Calculated properties

| Formula | Symmetry | Case | Theory | Remark | Result | experiment |
|---|---|---|---|---|---|---|
| body-centered cubic Li | - | at 0.5 GPa | PBE | - | electronic DOS in a window of about ±0.2 eV centered on the Fermi energy 0.475 states/eV per atom; mean Fermi velocity ⟨v_F⟩ 8.371 10⁵ m/s; Drude plasma energy ħω_p averaged over directions 6.795 eV; product of resistivity and electron mean free path, averaged over directions 9.223 10⁻¹⁶ Ω m² | Li (Im-3m) at ambient pressure: plasma energy 6.4 eV (Drude fit to optical data) |
| L12 YPt3 | Pm-3m, cubic | biaxial ε_∥ = -1%, (001) plane | PBE | - | electronic DOS in a window of about ±0.2 eV centered on the Fermi energy 0.719 states/eV per atom; mean Fermi velocity ⟨v_F⟩ 3.926 10⁵ m/s; strain-induced change in total energy 2.676 meV/atom; mean biaxial stress (tension positive) -2.553 GPa | - |
| YAlGe (yttrium aluminum germanide) | I41md, tetragonal | - | PBEsol | doubtful | electronic DOS in a window of about ±0.2 eV centered on the Fermi energy 0.131 states/eV per atom | - |
| B2 CoAl | - | - | PBEsol | - | electronic DOS in a window of about ±0.2 eV centered on the Fermi energy 0.406 states/eV per atom; mean Fermi velocity ⟨v_F⟩ 2.955 10⁵ m/s; G_H 118.7 GPa; E_VRH 295.7 GPa; C11 303.3 GPa; C12 139.5 GPa | Young's modulus 300 GPa |
| InTe (indium telluride) | Fm-3m, cubic | at 4 GPa | PBE | - | electronic DOS in a window of about ±0.2 eV centered on the Fermi energy 0.419 states/eV per atom; mean Fermi velocity ⟨v_F⟩ 10.85 10⁵ m/s | - |
| rock-salt YS | Fm-3m | at 0.5 GPa | LDA (VWN) | - | electronic DOS in a window of about ±0.2 eV centered on the Fermi energy 0.436 states/eV per atom; mean Fermi velocity ⟨v_F⟩ 9.061 10⁵ m/s | - |
| HfP2 (hafnium phosphide) | P6/mmm, hexagonal | - | LDA | - | electronic DOS in a window of about ±0.2 eV centered on the Fermi energy 0.620 states/eV per atom; mean Fermi velocity ⟨v_F⟩ 7.228 10⁵ m/s | - |
| C1 N1 Nb2 Si2 | P4mm, tetragonal | - | r²SCAN | - | electronic DOS in a window of about ±0.2 eV centered on the Fermi energy 0.311 states/eV per atom | - |